DFT-PBEsol predicts that Pt3ZnO6 (Cmmm) (+1.5% uniaxial strain along [100]) has an E_strained − E_unstrained of 1.987 meV per atom and a uniaxial stress (tension positive) of 3.999 GPa. PBE+D3(BJ) gives SiO2 (Fd-3m) an average electron effective mass of 0.59 m0. In experiments on SiO2 (amorphous), the electron mass is 0.5 m_e (film, tunnelling effective mass, thermally grown thin oxide, Fowler-Nordheim tunnelling). mBJ predicts that Ca6TiO8 (Fm-3m) has a calculated direct band gap of 4.685 eV. RPBE gives bismuth lutetium aluminum oxide (Bi2LuAlO6) (R3, rhombohedral) a mh* (harmonic average over directions) of 1.548 m0. PET-OMat-S (machine-learned potential) gives CoAlNi2 (R3m) a mean atomic volume of 11.5 A^3/atom. PET-OMat-S (machine-learned potential) gives ordered Zn0.5Hg0.5Se0.5Te0.5 (Pmm2, orthorhombic) a mean atomic volume of 30.0 A^3/atom. GLLB-SC predicts that SiGe3O8 (Immm) (-2% biaxial strain in the (001) plane) has an average electron effective mass of 0.34 m0. DFT-PBEsol predicts that Zn7SSe6 (Imm2, orthorhombic) (+2.4% uniaxial strain parallel to [100]) has a largest S–ligand distance in the first coordination shell of 2.378 angstrom and a strain averaged over the two transverse directions of -0.725 %. DFT-PBEsol gives cadmium magnesium sulfide (Cd2MgS3) (I-4m2, tetragonal) (remark: without LO-TO splitting) a highest optical phonon frequency at Γ of 347 cm-1. PBE0 gives Al4AsP3 (P-43m) (+0.75% biaxial strain in the (111) plane) a calculated band gap Eg of 2.63 eV. r²SCAN+rVV10 gives intermetallic FePt (R-3m, rhombohedral) a magnetic moment per atom of 1.64 μ_B/atom. When FePt (L1_0, P4/mmm) is measured, the saturation moment per atom is 1.7 μB (approximate value, magnetometry). DFT-r2SCAN predicts that CeC3O6H3 (R3m, rhombohedral) ((0001) biaxial strain, ε∥ = +2%, ε⊥ = 0) has a magnetic moment per atom of 0.08 μ_B/atom. CHGNet 0.3.0 (machine-learned potential) predicts that MgPbLi2P2O8 (P-3, trigonal) (-0.8% uniaxial strain parallel to [11-20]) has a mean atomic volume of 11.2 A^3/atom. DFT-PBE gives a 2D sheet of W2MoS3Se3 (remark: doubtful) a CBM depth below vacuum of 4.16 eV. PET-OMAD-S (machine-learned potential) gives ordered In0.5Al0.5As0.5Sb0.5 (R3m, rhombohedral) (-3.6% (0001) biaxial strain) a lowest optical phonon frequency at Γ (imaginary shown as negative) of 39.63 cm-1. DFT-PBEsol gives lead scandium zirconium oxide (PbSc2ZrO6) (I-42m, tetragonal) a mh* (harmonic average over directions) of 1.355 m0. DFT-PBEsol predicts that nordenskiöldine (CaB2SnO6) has a calculated direct band gap of 4.244 eV. DFT-r2SCAN gives titanium tungsten niobium silicide (TiW2NbSi4) (Pmm2, orthorhombic) (-1% uniaxial strain parallel to [010]) a mean atomic volume of 14.9 A^3/atom. DFT-PBEsol predicts that hafnium zirconium molybdenum nitride (Hf2ZrMoN4) (P3m1, trigonal) (+2.4% uniaxial strain parallel to [11-20]) has a strain averaged over the two transverse directions of -0.519 %. rigid-ion Morse (force field) gives rutile SnO2 (-3% uniaxial strain parallel to [001]) a lowest optical phonon frequency at Γ (imaginary shown as negative) of 169.3 cm-1. r²SCAN+rVV10 gives V2OTeI2 (P4mm, tetragonal) (P = 2 GPa) a lattice constant a of 3.856 angstrom, a lattice constant c of 8.759 angstrom, a theoretical density of 6.365 g/cm³, a mean distance to the closest neighbouring atom of 2.496 angstrom, a minimum distance from V to its nearest neighbors of 1.945 angstrom and a largest V–ligand distance in the first coordination shell of 1.945 angstrom. PET-OMAD-S (machine-learned potential) predicts that ordered Cd0.5Hg0.5S0.5Te0.5 (R3m, rhombohedral) (+3% (0001) biaxial strain) has a lowest optical phonon frequency at Γ (imaginary shown as negative) of 20.08 cm-1. SevenNet-l3i5 (machine-learned potential) predicts that intermetallic WRe (Cmmm, orthorhombic) (+2% (100) biaxial strain) has an E_strained − E_unstrained of 7.919 meV per atom and an average of the two in-plane principal stresses (tension taken as positive) of 4.119 GPa. SevenNet-l3i5 (machine-learned potential) predicts that tungsten nitride (WN) (P6_3mc, hexagonal) has a mean atomic volume of 10.3 A^3/atom. In the lab, WN (P-6m2) shows a volume of 10.23 Å³/atom (diffraction). PBE+D3(BJ) gives ordered Si0.5Ge2.5N4 (Pm, monoclinic) (-2% (010) biaxial strain) a mh* (harmonic average over directions) of 1.294 m0. DFT-PBEsol predicts that δ′-Al3Li (+1.5% uniaxial strain parallel to [111]) has a mean atomic volume of 16.2 A^3/atom. PET-OMat-S (machine-learned potential) gives sodium chromium selenide (NaCrSe2) (R-3m, rhombohedral) a heat of formation of -0.81 eV atom⁻¹. DFT-r2SCAN gives intermetallic Mg2ScTa (Pmm2, orthorhombic) (+1.6% (001) biaxial strain) an average DOS within approximately ±0.2 eV of the Fermi level of 0.872 states/eV per atom. DFT-PBEsol predicts that niobium molybdenum nitride (NbMoN2) (Imm2, orthorhombic) (+1.5% (001) biaxial strain) has an average DOS within approximately ±0.2 eV of the Fermi level of 0.362 states/eV per atom, an E_strained − E_unstrained of 10.73 meV per atom and an average of the two in-plane principal stresses (tension taken as positive) of 11.13 GPa. PET-MAD-S 1.6 (machine-learned potential) predicts that intermetallic LaAgGa3 (I-4m2, tetragonal) (remark: without LO-TO splitting) has a highest optical phonon frequency at Γ of 215 cm-1. DFT-PBE predicts that TaGe (F-43m) (remark: without LO-TO splitting) has a highest optical phonon frequency at Γ of 234 cm-1. r²SCAN+D3(BJ) predicts that tin chloride (SnCl4) (P2/c, monoclinic) ((001) biaxial strain, ε∥ = +2.4%, ε⊥ = 0) (remark: doubtful) has a mh* (harmonic average over directions) of 2.455 m0.